First-principles data

1. 2H-barium nickelate, +3% biaxial strain in the (0001) plane, other dimensions held: r2SCAN50 computed band gap 6.13 eV
2. MoZrSi<sub>2</sub> in P2<sub>1</sub>/m, on the lattice of ZrTiSi2: HISS computed band gap 0.00 eV
3. InGa<sub>3</sub>S<sub>6</sub> in R3: SCAN+rVV10 computed band gap 0.95 eV
4. Zn<sub>4</sub>Au<sub>4</sub>Y<sub>2</sub>CaSr in C2/m, +2.4% biaxial strain in the (001) plane: HISS computed band gap 0.00 eV
5. InLiCs<sub>2</sub>Cl<sub>6</sub> in P-3m1, -0.75% uniaxial strain along [1-100]: DD-r2SCANH+SOC computed band gap 7.16 eV
6. Hg<sub>2</sub>PbTeSSe in P2<sub>1</sub>: HSE06 computed band gap 1.77 eV
7. CaAgZn2Al in Imm2, on the lattice of SrAgZn2Al: HSE06 computed band gap 0.00 eV
8. barium metaniobate (BaNb<sub>2</sub>O<sub>6</sub>) in P4/mmm: LC-ωPBE computed band gap 8.11 eV; vs measured: BaNb2O6 (C2221): band gap = 3.84 eV (powder, diffuse reflectance)